Calculated properties

[r2SCAN+D3(BJ)] Hf2TiS2Se4 [P3m1], -4.5% biaxial strain in the (0001) plane: mean atomic volume = 22 Å³/atom
[TM] dihafnium silicide (Hf2Si) [#140], -2% uniaxial strain along [110]: mean atomic volume = 18 Å³/atom
[r2SCAN+D3(BJ)] AsSeCl [#156], +3% biaxial strain in the (0001) plane: mean atomic volume = 25 Å³/atom
[PBEsol] AlBNP [P3m1], +0.75% biaxial strain in the (0001) plane: mean atomic volume = 12 Å³/atom
[HSE06] Zn2SnTe3Se [#8]: mean atomic volume = 31 Å³/atom
[r²SCAN] W2SiP [#99]: mean atomic volume = 14 Å³/atom
[r²SCAN] Zr8AlIn [P4/m]: mean atomic volume = 22 Å³/atom
[r²SCAN] AgPdCuSn [#119]: mean atomic volume = 16 Å³/atom
[r2SCAN+D3(BJ)-ATM] ordered CsO4I0.5Br0.5 [#119], +0.5% biaxial strain in the (001) plane: mean atomic volume = 21 Å³/atom
[MACE-MPA-0 (machine-learned potential)] Mo3Rh [#71]: mean atomic volume = 15 Å³/atom
[LDA] Zr2InC [#166]: mean atomic volume = 18 Å³/atom
[PET-OMat-S (machine-learned potential)] B1 indium nitride: mean atomic volume = 13 Å³/atom; vs measured: InN (P63mc): volume 15.39 Å³/atom (diffraction)
[MACE-MPA-0 (machine-learned potential)] ordered ScGa0.5Al0.5 [#225]: mean atomic volume = 19 Å³/atom
[PBEsol] Cs2ZrF6 [P-3m1]: mean atomic volume = 19 Å³/atom; vs measured: volume 19.81 Å³/atom (diffraction)
[PBEsol] indium phosphate (InPO4) [#141]: mean atomic volume = 11 Å³/atom; vs measured: InPO4 (Cmcm): volume 11.75 Å³/atom (diffraction)
[LDA] TaAl2Cu [#123]: mean atomic volume = 14 Å³/atom
[LDA] HgCu [#187]: mean atomic volume = 16 Å³/atom
[GFN1-xTB (tight binding)] InGa2P3 [#156], -1.6% biaxial strain in the (0001) plane: mean atomic volume = 23 Å³/atom
[r²SCAN] Sr4PtAu [#123]: mean atomic volume = 35 Å³/atom
[LAK] MoMn2Al [#225], -4.5% biaxial strain in the (001) plane (remark: doubtful): mean atomic volume = 15 Å³/atom
[HSE06] RbAuO2 [#12]: mean atomic volume = 19 Å³/atom; vs measured: RbAuO2 (Cmcm): volume 20.89 Å³/atom (diffraction)
[r²SCAN] zinc metastannate (ZnSnO3) [#38]: mean atomic volume = 17 Å³/atom
[HSE06+D3(BJ)] NbSnS2Se2 [#187]: mean atomic volume = 21 Å³/atom
[SevenNet-0 (machine-learned potential)] ordered Sc0.4Ga0.4In0.2N [#71]: mean atomic volume = 11 Å³/atom